Ta2Ni3 (space group P4/nmm), -1% biaxial strain in the (001) plane by DFT-PBEsol => volume 13.1 Å³/atom
Pd6Te (space group R-3m) by DFT (r2SCAN) => lattice constant a 4.492 Å, lattice constant c 19.17 Å, density 11.39 g/cm³, mean distance to the nearest neighbour 2.671 Å
TaZrC2 (space group C2/m) by DFT-PBEsol => volume 11.8 Å³/atom
Mo5Ni4 (space group I4/mmm), +2% uniaxial strain parallel to [110] by DFT (r2SCAN) => density of states within about 0.2 eV of the Fermi level 0.919 states/eV per atom, energy relative to the unstrained cell 2.578 meV/atom, uniaxial stress, positive in tension 2.966 GPa
AgSnSb (space group P3m1) by hybrid DFT (HSE06) (remark: doubtful: it includes the strain energy of another functional's geometry) => energy of formation 0.13 eV/atom
Au3InSb2 (space group Cmcm), +2% uniaxial strain parallel to [100] by hybrid DFT (HSE06) => calculated band gap 0.00 eV
full-Heusler FeCo2Ga, (001) in-plane biaxial strain of +0.8% by PBEsol+DMFT => largest lasting moment of a d shell in the paramagnet 2.589 μB, largest instantaneous moment of a d shell 2.792 μB
PtN2O2 (space group R-3m), +2.4% uniaxial strain parallel to [1-100] by rev-vdW-DF2 => volume 13.8 Å³/atom
AgAl2AsSe2 (space group I-4m2) by DFT (r2SCAN) => elastic constant C13 51.50 GPa, elastic constant C33 91.14 GPa, elastic constant C44 24.07 GPa, Poisson's ratio (Hill average) 0.336, longitudinal speed of sound in a polycrystal 4.591 km/s, transverse speed of sound in a polycrystal 2.281 km/s
ordered In0.875Al0.125P (space group Amm2) by DFT (r2SCAN) => density 4.473 g/cm³, mean distance to the nearest neighbour 2.495 Å, lattice constant a 8.278 Å, lattice constant b 8.277 Å, lattice constant c 11.69 Å, mean distance from the P site to its 4 nearest neighbours 2.534 Å
TaMoN2 (space group P-6m2) by r2SCAN+D3(BJ) => volume 10.3 Å³/atom
cadmium metasilicate (CdSiO3) (space group P2_1/c) by DFT-PBEsol => volume 12.7 Å³/atom; vs experimental value: volume = 12.62 Å³/atom (293 K, diffraction)
Cs2SiF2Br2Cl2 (space group Fmmm) by DFT (r2SCAN) => mean electron mass 0.60 m_e
ScNb4Fe5 (space group P4/mmm) by DFT-PBEsol => lattice constant a 3.026 Å, lattice constant c 15.25 Å, density 8.275 g/cm³, mean distance to the nearest neighbour 2.606 Å, shortest distance from Nb to its first shell of neighbours 2.558 Å, longest distance from Nb to its first shell of neighbours 2.625 Å
Ir2Co8CuNi (space group C2) by PET-OMat-S (machine-learned potential) => shear modulus (Hill average) 90.86 GPa, Young's modulus (Hill average) 229.9 GPa, Poisson's ratio (Hill average) 0.265, longitudinal speed of sound in a polycrystal 4.952 km/s, transverse speed of sound in a polycrystal 2.799 km/s, elastic Debye temperature 408.6 K
thallium antimony ditelluride (TlSbTe2) (space group R3m) by DFT-PBEsol => bulk modulus 35 GPa